We ran PBEsol on hexagonal BaNa4Cs in P-6m2 and found that its mean atomic volume is 47.5 Å3/atom.
We ran PBE on the (001) face of orthorhombic dicalcium stannide (14.4 Å thick film) and found that its E_vac − EF is 3.19 eV.
When rhombohedral ordered Mg0.5Zn0.5O in R3m is calculated with HSE06@PBE, the calculated minimum vertical band gap is 3.456 eV. As measured, Mg0.5Zn0.5O (alloy, P63mc) has a band gap of 4.5 eV (film).
When the (11-20) surface of WC-type NbN in P-6m2 (8.8 Å film) is calculated with BLYP, the calculated electronic band gap is 0.00 eV. Experimentally, bulk NbN (Fm-3m) has a band gap of 0 eV (a metal, no gap).
When the (010) face of orthorhombic In3P2Sb in Imm2 (19.3 Å thick film) is calculated with HSE06, the calculated electronic band gap is 0.99 eV.
We ran LAK on monoclinic Ta2LuLaO8 in P2 and found that its CBM effective mass is 1.91 m_e.
We ran PET-MAD-S 1.6 (machine-learned potential) on the (0001) face of dhcp silver (7.0 Å thick film) and found that its surface energy γ is 0.93 J m-2. Experiment gives Ag (Fm-3m) a mean surface energy of 1.14 J/m² (crystal-vapor).
We ran PBE on Sn2SiGeO8 in Pmmm and found that its harmonic mean of the directional hole effective masses is 1.813 m_e.
We ran PBE+D3(BJ) on monoclinic ordered InTe0.5Se0.5 in Cm and found that its unit-cell parameter a is 21.60 Å, its unit-cell parameter b is 4.169 Å, its lattice parameter c is 8.834 Å, its mass density is 5.659 g/cm³, its average distance from each atom to its closest neighbor is 2.721 Å and its lattice angle β of the conventional cell is 105.2 degrees.
When trigonal AlGa2P2As in P3m1 is calculated with SevenNet-0 (machine-learned potential), the mean atomic volume is 21.7 Å3/atom.
We ran r2SCAN on Al substituting for Be in NaBeSb in P63/mmc (under -1.6% of biaxial strain in the (0001) plane, 1 in 8) (remark: doubtful) and found that its total magnetic moment per cell is 0.998 Bohr magnetons.
We ran HSE06@PBE on a sheet of In2GaSe3 in Cm (2 layers) and found that its electron affinity χ is 4.20 eV.